Computed values

Formula	Symmetry	Theory	Result	measured
P-doped ZnTe (10^18.15 cm⁻³) grown at 750 °C with an anion share of 0.42	-	r2SCAN	log10 of the hole concentration in cm⁻³ 18.05; acceptor transition level relative to the VBM 0.0447 eV; supersaturation in energy terms -0.729 eV	-
Pt2RhGa	#129	PBE	volume per atom 14.9 Å³/atom	-
CsIr2Ge2	#139	r²SCAN	crystal density 8.80 g/cm3; cohesive energy (E_coh) 4.85 eV/atom; DOS(EF) 0.541 per eV per atom	-
calcium fluorotitanate (CaTiF6)	#148	r²SCAN	enthalpy of formation -3.91 eV/atom	-
tetragonal bismuthyl chloride	#129	r²SCAN	volume per atom 19.2 Å³/atom	volume = 18.49 Å³/atom (293 K, diffraction)
Ge: the Ge(001) surface with 3 O and 1 P added, structure 7b8cf8	-	r²SCAN	net change in energy since the start -5.48 eV	-
Mg8Os3SiH18	#221	r²SCAN	calculated VBM–CBM gap 2.65 eV	-
Sr3Fe2O5	#71	r2SCAN+U	crystal density 5.18 g/cm3; formation energy ΔEcp relative to the most competing phases 15 meV/atom	-